According to HSE06, MoAs2 (space group #12) (biaxially strained by +1.6% in the (001) plane, cell otherwise fixed) has a calculated band gap of 0.0 eV. Experiment gives unstrained MoAs2 (C2/m) a band gap of 0 eV (a metal, no gap).
According to PBEsol, MnHg4Se2Te3 (space group #44) (remark: not the ground state) has a bulk modulus B_0 of 46 GPa.
At the revTPSS level, HfMg4GeO8 (space group #216) shows an electron effective mass of 0.33 m₀.
According to PET-OMat-S (machine-learned potential), TlPdMg4 (space group #97) has a shear modulus (VRH average) of 12.69 GPa, an E_VRH of 35.24 GPa, an elastic tensor component C11 of 59.63 GPa, an elastic tensor component C12 of 55.00 GPa, an elastic tensor component C13 of 36.08 GPa and an elastic tensor component C33 of 104.9 GPa.
At the r²SCAN+D3(BJ)-ATM level, SnCa2Se2S2 (space group #55) shows a ΔE_f of -1.6 eV atom⁻¹.
According to PET-OMat-S (machine-learned potential), CdTe has an atomic volume of 36 Å³ per atom. In experiments on CdTe (F-43m), the volume is 34.01 Å³/atom (diffraction).
According to r2SCAN, Zn3Se2Te (space group #44) (-1.5% (001) biaxial strain) has an E_strain of 2.729 meV per atom and a mean in-plane stress (negative in compression) of -1.207 GPa.
At the PBEsol level, Ag2MgGeS4 (space group #111) shows a shear modulus (VRH average) of 17.78 GPa, an E_VRH of 48.93 GPa, an elastic tensor component C11 of 80.11 GPa, an elastic tensor component C12 of 59.25 GPa and an elastic tensor component C13 of 57.79 GPa.